First-principles data

r²SCANh gives sulvanite-type Cu3TaS4 in P-43m a calculated smallest valence-to-conduction band separation at the same k-point of 3.26 eV, a calculated density of 4.97 g/cm3 and an E$_{hull}$ (compound itself excluded from the hull) of -76 meV atom⁻¹.
r²SCAN+U gives FeWF$_6$ (iron tungsten fluoride) in #2 a calculated smallest valence-to-conduction band separation at the same k-point of 2.00 eV.
In experiments on CdS (P63mc), the band gap is 2.42 eV (wurtzite, at Γ) and the density is 4.82 g/cm³ (greenockite, hexagonal). r²SCANh gives wurtzite cadmium monosulfide a calculated smallest valence-to-conduction band separation at the same k-point of 2.22 eV, a calculated density of 4.74 g/cm3 and an E$_{hull}$ (compound itself excluded from the hull) of -434 meV atom⁻¹.
r²SCAN predicts that cryolite (sodium aluminum hexafluoride) has a calculated smallest valence-to-conduction band separation at the same k-point of 8.04 eV.
r²SCANh gives Cd$_3$MgB$_4$O$_{10}$ in #1 a calculated smallest valence-to-conduction band separation at the same k-point of 4.20 eV and a calculated density of 4.89 g/cm3.
Experimentally, PbTiO3 (P4mm) has a density of 7.9 g/cm³ (single crystal). r²SCANh predicts that tetragonal lead(II) titanate in #99 has a calculated smallest valence-to-conduction band separation at the same k-point of 3.98 eV, a calculated density of 7.64 g/cm3 and an E$_{hull}$ (compound itself excluded from the hull) of -22 meV atom⁻¹.
HSE06 gives Sr$_2$EuSnS$_4$ (strontium europium tin sulfide) in #123 a calculated smallest valence-to-conduction band separation at the same k-point of 0.93 eV.
Measurements on V2O5 (Pmmn) find a smallest direct gap of 2.3 eV (powder, diffuse reflectance). r²SCAN predicts that shcherbinaite (divanadium pentoxide) has a calculated smallest valence-to-conduction band separation at the same k-point of 2.47 eV.
r²SCANh predicts that RbAs3O4Cl2 in P1 has a calculated smallest valence-to-conduction band separation at the same k-point of 5.09 eV and a calculated density of 3.17 g/cm3.
r²SCAN+rVV10 predicts that Al$_2$K$_2$As$_2$O$_7$ in #44 has a calculated smallest valence-to-conduction band separation at the same k-point of 3.90 eV.
HSE06 gives wurtzite-derived Mg$_2$PN$_3$ a calculated smallest valence-to-conduction band separation at the same k-point of 5.79 eV.
HSE06 gives dithallium oxide (Tl$_2$O) in #137 a calculated smallest valence-to-conduction band separation at the same k-point of 1.28 eV.
HSE06 predicts that CsPb2InO6 in Immm has a calculated smallest valence-to-conduction band separation at the same k-point of 2.51 eV.
HSE06 predicts that TaAlP$_2$N$_6$ in #15 has a calculated smallest valence-to-conduction band separation at the same k-point of 3.14 eV.
r²SCAN predicts that sodium borofluoride (NaBF$_4$) in #82 has a calculated smallest valence-to-conduction band separation at the same k-point of 8.30 eV.
r²SCAN+U predicts that MnWI$_5$ (manganese tungsten iodide) in #40 has a calculated smallest valence-to-conduction band separation at the same k-point of 3.09 eV.
HSE06 predicts that Ba$_2$MgWN$_4$ (barium magnesium tungsten nitride) in #82 has a calculated smallest valence-to-conduction band separation at the same k-point of 3.24 eV and a calculated density of 6.39 g/cm3.
HSE06 gives ZnBe$_2$N$_2$ (zinc beryllium nitride) in #139 a calculated smallest valence-to-conduction band separation at the same k-point of 4.04 eV, a calculated density of 3.67 g/cm3 and an E$_{hull}$ (compound itself excluded from the hull) of 58 meV atom⁻¹.
HSE06 predicts that Ba$_2$PdH$_4$ (barium palladium hydride) in #11 has a calculated smallest valence-to-conduction band separation at the same k-point of 1.92 eV.
HSE06 predicts that BiYO$_2$Br$_2$ in #129 has a calculated smallest valence-to-conduction band separation at the same k-point of 3.43 eV.
HSE06 predicts that MnPd$_2$F$_6$ (manganese palladium fluoride) in #162 has a calculated smallest valence-to-conduction band separation at the same k-point of 2.87 eV and a calculated density of 5.22 g/cm3.
HSE06 predicts that RbIn$_5$S$_8$ (rubidium indium sulfide) in #12 has a calculated smallest valence-to-conduction band separation at the same k-point of 2.54 eV.
HSE06 predicts that CdNa$_2$GeO$_4$ in #31 has a calculated smallest valence-to-conduction band separation at the same k-point of 3.76 eV.
In experiments on Cs2HfCl6 (Fm-3m), the optical gap is 5.6 eV (powder, photoluminescence excitation maximum of the intrinsic 375 nm emission). HSE06 predicts that caesium hafnium chloride (Cs$_2$HfCl$_6$) in #225 has a calculated smallest valence-to-conduction band separation at the same k-point of 5.53 eV.